First-principles data

With SCAN, we obtain for a neutral Zr vacancy (next to 6 C) in Zr2CN (P-3m1) (36-atom cell) a density of electronic states g(E) within roughly 0.4 eV on either side of the Fermi level of 0.273 states/eV per atom. With GGA-PBE, we obtain for ordered Hf₀.₅Zr₀.₅Se₂ (R-3m) (remark: doubtful: it includes the strain energy of another functional's geometry) a formation energy per atom of -1.01 eV per atom. With rev-vdW-DF2, we obtain for Cl replacing S (next to 3 Ge and 3 Sc) in Sc₂Ge₂S₅ (P-3m1) (site fraction 1/20) a substitution energy of 0.62 eV. Calculations on P replacing S in BaNa₂S₂ (P-3m1) (site fraction 1/12) with GGA-PBE yield a M_tot per cell of 1 Bohr magnetons and a maximum local spin moment of 0.642 Bohr magnetons. With optB88-vdW, we obtain for ordered Cs₀.₂₅Rb₀.₇₅H (Pm-3m) a θ_D from elastic constants of 193.3 K. Calculations on MoSi2-type Ti₂Pd(1 1 0) surface (I4/mmm) (11.0 Å slab) with DFT-LDA yield a density of electronic states g(E) within roughly 0.2 eV on either side of the Fermi level of 1.270 states/eV per atom. Calculations on As replacing S (site 2 of 4) in W₃MoS₄Te₄ (Pm) (site fraction 1/8) with r2SCAN+D3(BJ) yield a density of electronic states g(E) within roughly 0.4 eV on either side of the Fermi level of 0.235 states/eV per atom. Calculations on a neutral N interstitial in Ti2HfCN2 (I4/mmm) (30-atom cell, from the pure elements) with PET-MAD-S 1.6 (machine-learned potential) yield a formation enthalpy of 3.06 eV. Calculations on a sheet of ordered W₀.₅Mo₀.₅S₂ (Cm) (2L) with DFT-LDA (remark: doubtful) yield an electron affinity of 4.45 eV. Calculations on ordered Hf₀.₅Ti₀.₅O₂ (P2/c) with GGA-PBE yield a calculated bandgap of 2.85 eV. Experimentally, Hf0.5Ti0.5O2 (orthorhombic, Pbcn) has an optical gap of 3.42 eV (film, as deposited, indirect allowed transition, XPS Hf:Ti 0.48:0.52, optical absorption). Calculations on a sheet of epsilon-InSe (3L) with DFT-LDA yield an electron affinity of 4.82 eV. In the lab, InSe (layered, R3m) shows an electron affinity of 4.45 eV (few layers). With MACE-MPA-0 (machine-learned potential), we obtain for a neutral Pt monovacancy in IrPt (R-3m) (platinum-rich, 32 atoms/cell) a formation enthalpy of 1.03 eV. With GGA-PBE, we obtain for a neutral Cd vacancy (site 1 of 3) in CdZnSSe (P3m1) (36-atom cell) an average outward displacement of the defect's nearest neighbors of -0.276 Å and a largest displacement magnitude among host-lattice atoms of 0.336 Å. Calculations on a neutral Sn-on-Au antisite defect in NiAs-type AuSn (periodic cell with 32 atoms) with r²SCAN yield a density of electronic states g(E) within roughly 0.4 eV on either side of the Fermi level of 0.365 states/eV per atom. Calculations on a sheet of P-AuBr (1L) with HSE06@PBE yield a calculated min. direct gap of 2.923 eV. Calculations on a neutral Sn monovacancy in Mg₂SnGeO₆ (R3) (vs. pure elements, 40 atoms/cell) with MACE-MPA-0 (machine-learned potential) yield a formation enthalpy of 10.16 eV. Calculations on GeSi₅(1 0 0) surface (I-4m2) (film thickness: 3.9 Å, termination: H) with HSE06@PBE yield a calculated min. direct gap of 2.887 eV. With MACE-MPA-0 (machine-learned potential), we obtain for a neutral Hf-on-Zr antisite defect (next to 6 N) in Hf₃Zr₃CN₅ (P2/m) (vs. pure elements, 24 atoms/cell) a formation enthalpy of -0.15 eV. Calculations on the (11-20) surface of GaAlNAs (P3m1) (7.1 Å film) with GGA-PBEsol yield a surface energy σ of 0.17 J m-2. With PBE+D3(BJ), we obtain for a sheet of ZrPCl (P3m1) (1L) (remark: doubtful) an electron affinity of 3.74 eV. With vdW-DF-cx, we obtain for Sb replacing Se in ordered HgTe₀.₇₅Se₀.₂₅ (P-43m) (site fraction 1/4) (remark: doubtful: it includes the strain energy of another functional's geometry) a substitution energy of 1.11 eV. With GGA-PBE, we obtain for Zr₂Zn(1 0 0) surface (I4/mmm) (4.9 Å slab) a density of electronic states g(E) within roughly 0.2 eV on either side of the Fermi level of 1.246 states/eV per atom. Calculations on InCo (Pm-3m) with GGA-PBEsol yield a density of electronic states g(E) within roughly 0.2 eV on either side of the Fermi level of 0.685 states/eV per atom, a ⟨v_F⟩ of 3.373 10⁵ m/s, a degree of spin polarisation around E_F of 31.41 % and a maximum local spin moment of 0.348 Bohr magnetons. Calculations on ordered W₀.₆Mo₀.₄(0 0 1) surface (C2/m) (10.0 Å slab) with GGA-PBEsol yield a density of electronic states g(E) within roughly 0.2 eV on either side of the Fermi level of 0.658 states/eV per atom.